First-principles data

compound, symmetry, case, functional, remark, result, experiment
α-Cr₂O₃, -, -, HSE06+D3, the highest of several in any direction, Γ-point LO phonon wavenumber 770 cm-1, -
cubic perovskite KNbO₃, -, -, BEEF-vdW, -, incompressibility 167 GPa, "KNbO3 (orthorhombic, Amm2): bulk modulus = 143 GPa (300 K, isothermal, Murnaghan fit to 12 GPa, high-pressure X-ray diffraction)"
Mo₂S₃, P2₁/m, -, OFR2, -, spin moment at the Mo site 0.00 Bohr magnetons, -
K₂Ca(CO₃)₂, R-3m, -, vdW-DF-cx, -, incompressibility 48 GPa, "bulk modulus = 48.8 GPa (single crystal, 298 K, single-crystal synchrotron XRD in helium to 6 GPa)"
zinc-blende CuCl, F-43m, -, r2SCAN0, -, theoretical E_g (direct) 3.35 eV, band gap = 3.4 eV (4 K)
NbSe₃, P2₁/m, -, DFT (r2SCAN), -, incompressibility 32 GPa, -
orthorhombic perovskite ScAlO₃, -, -, vdW-DF3-opt2, -, theoretical band gap 4.63 eV, -
K₂EuGeSe₅, P2₁/c, geometry: r2SCAN-rVV10, r2SCANh, -, theoretical band gap 1.07 eV, band gap = 1.84 eV (monoclinic)
scheelite LiGdF₄, -, -, revPBE, -, shear modulus (isotropic average) 29.0 GPa; E (polycrystalline average) 76.1 GPa; ν (polycrystalline) 0.310; elastic stiffness c11 101 GPa; elastic stiffness c12 42.1 GPa; elastic stiffness c13 48.4 GPa, -
zinc-blende BP, F-43m, -, r2SCAN0, -, incompressibility 178 GPa, bulk modulus = 169 GPa
Sn₂P₂S₆, Pc, -, RPBE, it relaxed far from the starting structure, V/N 36.4 Å^3/atom, volume = 22.86 Å³/atom (diffraction)
CrSi, P2₁3, -, vdW-DF-cx, -, enthalpy of formation -0.31 eV atom⁻¹, formation enthalpy = -15 kcal/mol (298 K)
CaI₂, P-3m1, -, hybrid DFT (HSE06), -, lattice constant a 4.535 angstrom; cell parameter along the c axis 7.728 angstrom, a = 4.48 Å (CdI2 type)
t-Na₃SbS₄, -, -, revPBE+D3, the highest of several in any direction, Γ-point LO phonon wavenumber 393 cm-1, -
Ti3SiC2, P63/mmc, -, rev-vdW-DF2, -, lattice constant a 3.063 angstrom; cell parameter along the c axis 17.643 angstrom, "a = 3.07, c = 17.67 Å"
stannite Cu₂CdSnSe₄, -, -, DFT (r2SCAN), -, V/N 24.5 Å^3/atom, volume = 24.26 Å³/atom (diffraction)
ZnTe, F-43m, -, AM05, -, enthalpy of formation -0.41 eV atom⁻¹, formation enthalpy = -119.3 kJ/mol (298 K)
ordered GaSn₀.₅Ge₀.₅S₃, Fdd2, -, BLYP, -, theoretical E_g (direct) 0.77 eV, -
Tl₂O, R-3m, -, DFT (LDA), -, enthalpy of formation -0.67 eV atom⁻¹, formation enthalpy = -175.3 kJ/mol (298 K)
Sc₂Co, I4/mcm, -, r2SCAN+rVV10, -, enthalpy of formation -0.13 eV atom⁻¹, "formation enthalpy = -80.2 kJ/mol (give or take 0.02, by direct synthesis calorimetry)"
Ca₁₂Al₁₄O₃₃, I-4, -, DFT (r2SCAN), -, enthalpy of formation -3.31 eV atom⁻¹, "Ca12Al14O33 (I-43d): formation enthalpy = -19374 kJ/mol, or -3.4034 eV/atom (298 K)"
rock-salt MnO, Fm-3m, -, DFT (r2SCAN), -, V/N 10.8 Å^3/atom, volume = 10.99 Å³/atom (diffraction)
CeSn₃, Pm-3m, -, r2SCAN0, -, lattice constant a 4.741 angstrom, a = 4.71 Å (L1_2)
C14 ZrAl₂, P6₃/mmc, -, DFT (LDA), -, lattice constant a 5.214 angstrom; cell parameter along the c axis 8.620 angstrom, "a = 5.271, c = 8.758 Å (C14)"